DFT results

Q: What does HSE06 give for SnGe2SiO8 (Cmm2)?
A: The calculated direct band gap is 3.692 eV.

Q: What does GW (G0W0@PBE) give for the copper gallium aluminum oxide Cu2GaAlO4 (P-3m1) (on the lattice of Cu2InAlO4)?
A: The calculated direct band gap is 2.576 eV.

Q: What does r2SCAN give for Ba3Si4 (P42/mnm) (remark: doubtful: the gap is so narrow that the bands may be crossed or inverted)?
A: The calculated direct band gap is 0.105 eV.

Q: What does r2SCAN give for GeSi11 (Cm) (-2.4% biaxial strain in the (001) plane)?
A: The calculated direct band gap is 0.956 eV.

Task: estimate the HSE06@PBE result for λ-Ta2O5 (Pbam) (at 10 GPa).
Answer: calculated direct band gap 4.141 eV
When Ta2O5 (Amm2) at ambient pressure is measured, the band gap is 4.0 eV (powder, diffuse reflectance).

Q: What does WC give for the lanthanum yttrium oxide La5YO9 (Cm) (-2.4% biaxial strain in the (010) plane)?
A: The calculated direct band gap is 3.893 eV.

Q: What does PBE+D3(BJ) give for the cesium rubidium indium fluoride Cs2RbInF6 (Fm-3m) (-1.5% uniaxial strain along [111])?
A: The calculated direct band gap is 5.708 eV.

Q: What does HSEsol give for the gallium phosphide GaP?
A: The calculated direct band gap is 2.805 eV.
Experimentally, GaP (F-43m) has a smallest direct gap of 2.76 eV (300 K).

Q: What does GW (G0W0@PBE) give for SnSi5C6 (C2)?
A: The calculated direct band gap is 2.263 eV.

Q: What does PBE give for a sheet of WMoSe4?
A: The calculated direct band gap is 1.452 eV.

Task: estimate the r2SCAN result for the cadmium zinc selenide CdZn4Se5 (I-4m2).
Answer: calculated direct band gap 1.460 eV
In the lab, Cd0.2Zn0.8Se (alloy, zincblende, F-43m) shows a band gap of 2.37 eV (film, 300 K, spectroscopic ellipsometry).

Task: estimate the PBEsol result for CsInHf2O6 (P4/mmm) (at 9 GPa).
Answer: calculated direct band gap 0.562 eV

Task: estimate the GLLB-SC result for the hafnium zirconium selenide Hf4ZrSe10 (P-3m1).
Answer: calculated direct band gap 1.887 eV

Task: estimate the r2SCAN result for Al2CS (R3m) (+0.5% uniaxial strain along [1-100]).
Answer: calculated direct band gap 2.151 eV

Task: estimate the HSE06 result for SiO2 (P6222) (+1.5% biaxial strain in the (11-20) plane).
Answer: calculated direct band gap 7.303 eV
In the lab, unstrained SiO2 (P42/mnm) shows an optical gap of 8.75 eV (single crystal, 290 K, optical absorption threshold).

Task: estimate the HSE06@PBE result for SnSi4C5 (P3m1).
Answer: calculated direct band gap 3.394 eV

Q: What does HSE06@PBE give for ellisite (Tl3AsS3) (R3m) (at 2 GPa)?
A: The calculated direct band gap is 1.290 eV.

Q: What does PBEsol give for the barium zirconium titanium oxide Ba2ZrTiO6 (P4mm)?
A: The calculated direct band gap is 2.404 eV.

Task: estimate the HSE06 result for the sodium selenide Na2Se (P6_3/mmc).
Answer: calculated direct band gap 1.965 eV

Task: estimate the TASK result for zinc-blende GaSb (F-43m).
Answer: calculated direct band gap 0.890 eV
When it is measured, the band gap is 0.72 eV (zinc blende, 300 K, optical absorption).

Task: estimate the HSE06@PBE result for SiBr3 (C2/m).
Answer: calculated direct band gap 5.130 eV

Q: What does HSE06@PBE give for Y2GeSiO7 (C2/m) (-1% uniaxial strain along [100])?
A: The calculated direct band gap is 6.308 eV.

Task: estimate the HSEsol result for CSn3O8 (R3m) (on the lattice of CTi3O8).
Answer: calculated direct band gap 2.389 eV

Task: estimate the WC result for a two-dimensional structure of tungsten molybdenum telluride WMoTe4.
Answer: calculated direct band gap 1.078 eV

Task: estimate the GW (G0W0@PBE) result for ZrPtSi (F-43m).
Answer: calculated direct band gap 2.533 eV

Q: What does GW (G0W0@PBE) give for rhombohedral BaTiO3?
A: The calculated direct band gap is 4.638 eV.
When BaTiO3 (P4mm) is measured, the smallest direct gap is 3.05 eV (298 K, optical absorption).

Task: estimate the HSE06@PBE result for GeSiO4 (Fmmm) (on the lattice of SnSiO4).
Answer: calculated direct band gap 3.189 eV

Q: What does HSE06@PBE give for the cadmium zinc telluride CdZn3Te4 (Amm2)?
A: The calculated direct band gap is 1.627 eV.

Task: estimate the WC result for Si3GeO8 (C2) (+3.38% shear strain between [010] and [001]).
Answer: calculated direct band gap 4.824 eV

Task: estimate the RPBE result for In5AlP5As (P3m1) (+0.8% uniaxial strain along [1-100]).
Answer: calculated direct band gap 0.723 eV

Task: estimate the PBEsol result for Zn2STe (R3m) (+1.6% biaxial strain in the (0001) plane, other dimensions held).
Answer: calculated direct band gap 0.278 eV

Task: estimate the PBE result for Ba2HgB2O6 (R-3m) (at 4 GPa).
Answer: calculated direct band gap 1.800 eV